{"compound": "KMgCuS₂", "space_group": "P2/c", "system": "under an applied pressure of 4.5 GPa", "method": "HSE06 hybrid DFT", "remark": "without LO-TO splitting", "maximum zone-center phonon frequency (no LO-TO splitting) [1/cm]": 432}
{"compound": "BaAgGa₃", "space_group": "I4mm", "system": "+1.6% isotropic strain within the (001) plane", "method": "r2SCAN meta-GGA", "remark": "without LO-TO splitting", "maximum zone-center phonon frequency (no LO-TO splitting) [1/cm]": 162}
{"compound": "Sc₂SeP", "space_group": "R3̄m", "method": "GGA-PBEsol", "remark": "without LO-TO splitting", "maximum zone-center phonon frequency (no LO-TO splitting) [1/cm]": 349}
{"compound": "monoclinic nitrogen dioxide", "space_group": "P2₁/c", "system": "under an applied pressure of 4 GPa", "method": "PET-MAD-S 1.6+D3(BJ) (machine-learned potential)", "remark": "without LO-TO splitting", "maximum zone-center phonon frequency (no LO-TO splitting) [1/cm]": 1812, "measured": "NO2 (Im-3) at ambient pressure: highest zone-centre phonon 1724 cm⁻¹ (Raman)"}
{"compound": "ZrO2", "space_group": "P42/nmc", "system": "+3% shear strain between [100] and [001]", "method": "r2SCAN meta-GGA", "remark": "without LO-TO splitting", "maximum zone-center phonon frequency (no LO-TO splitting) [1/cm]": 648, "measured": "unstrained ZrO2 (tetragonal, P42/nmc): highest zone-centre phonon 648 cm⁻¹ (powder, Raman spectroscopy)"}
{"compound": "2H-niobium diselenide", "system": "[11̄00], [0001] shear strain component = +4.5%", "method": "vdW-DF-cx", "remark": "without LO-TO splitting", "maximum zone-center phonon frequency (no LO-TO splitting) [1/cm]": 295}
{"compound": "SrSnSeO₆", "space_group": "P312", "method": "GGA-PBEsol", "remark": "without LO-TO splitting", "maximum zone-center phonon frequency (no LO-TO splitting) [1/cm]": 659}
{"compound": "La₄Ag₂O", "space_group": "I4/mmm", "method": "HSE06 hybrid DFT", "remark": "without LO-TO splitting", "maximum zone-center phonon frequency (no LO-TO splitting) [1/cm]": 320}
{"compound": "CaCu₂Sn₂", "space_group": "C2/m", "method": "HSE06 hybrid DFT", "remark": "without LO-TO splitting", "maximum zone-center phonon frequency (no LO-TO splitting) [1/cm]": 213}
{"compound": "SbOCl2Br", "space_group": "C2/m", "method": "HSE06+D3(BJ)", "remark": "without LO-TO splitting", "maximum zone-center phonon frequency (no LO-TO splitting) [1/cm]": 801}
{"compound": "Ag₂HgGeS₂Te₂", "space_group": "Fmm2", "system": "keeping the Ag₂HgSnS₂Te₂ lattice", "method": "PET-OMAD-S (machine-learned potential)", "remark": "without LO-TO splitting", "maximum zone-center phonon frequency (no LO-TO splitting) [1/cm]": 306}
{"compound": "Sr₂CuZn", "space_group": "R3m", "system": "+3.6% axial strain in the [112̄0] direction", "method": "AM05", "remark": "doubtful; without LO-TO splitting", "maximum zone-center phonon frequency (no LO-TO splitting) [1/cm]": 201}
{"compound": "Ba₂HfSe₄", "space_group": "I4/mmm", "system": "+0.5% isotropic strain within the (001) plane", "method": "PET-OMAD-S+D3(BJ) (machine-learned potential)", "remark": "without LO-TO splitting", "maximum zone-center phonon frequency (no LO-TO splitting) [1/cm]": 252}
{"compound": "η-Ti₃N₂", "system": "under an applied pressure of 5 GPa", "method": "HSE12", "remark": "without LO-TO splitting", "maximum zone-center phonon frequency (no LO-TO splitting) [1/cm]": 598}
{"compound": "L21 NbFe₂Al", "system": "-2% isotropic strain within the (110) plane", "method": "r2SCAN meta-GGA", "remark": "without LO-TO splitting", "maximum zone-center phonon frequency (no LO-TO splitting) [1/cm]": 375}
{"compound": "V4Rh", "space_group": "I4/m", "method": "HSE06 hybrid DFT", "remark": "without LO-TO splitting", "maximum zone-center phonon frequency (no LO-TO splitting) [1/cm]": 326}